## CsKP3 in Fmmm
PET-MAD-S 1.6 (machine-learned potential) results
ΔEf: -0.60 eV atom⁻¹

## In2BAl2P5 in I-4m2
optB86b-vdW results
remark: doubtful: it includes the strain energy of another functional's geometry
ΔEf: -0.23 eV atom⁻¹

## Ba4BiTe2I in I4/mmm
DFT (r2SCAN) results
ΔEf: -1.88 eV atom⁻¹

## Ba3SiAlSn2 in Imm2
vdW-DF-cx results
remark: doubtful: it includes the strain energy of another functional's geometry
ΔEf: -0.59 eV atom⁻¹

## CsCrS2O8 in P-3
DFT (r2SCAN) results
ΔEf: -1.90 eV atom⁻¹

## YSn3 in I4/mmm
MACE-MPA-0 (machine-learned potential) results
ΔEf: -0.41 eV atom⁻¹
observed: YSn3 (Pm-3m): formation enthalpy -209.2 kJ/mol (calorimetry)

## ScNbO4 in C2/c
hybrid DFT (HSE06) results
ΔEf: -3.25 eV atom⁻¹

## Ta4AuC2P in P-6m2
RPA@r2SCAN results
ΔEf: -0.67 eV atom⁻¹

## Sn3GeSe4 in P2/c
MACE-MPA-0 (machine-learned potential) results
ΔEf: -0.37 eV atom⁻¹

## Mg3Cd2BeSe6 in P3m1
SG4 results
ΔEf: -0.81 eV atom⁻¹

## TiIr2B4 in Immm
RPA@r2SCAN results
remark: doubtful: it includes the strain energy of another functional's geometry
ΔEf: -0.47 eV atom⁻¹

## Sr2Se3 in P-1
DFT (r2SCAN) results
ΔEf: -1.79 eV atom⁻¹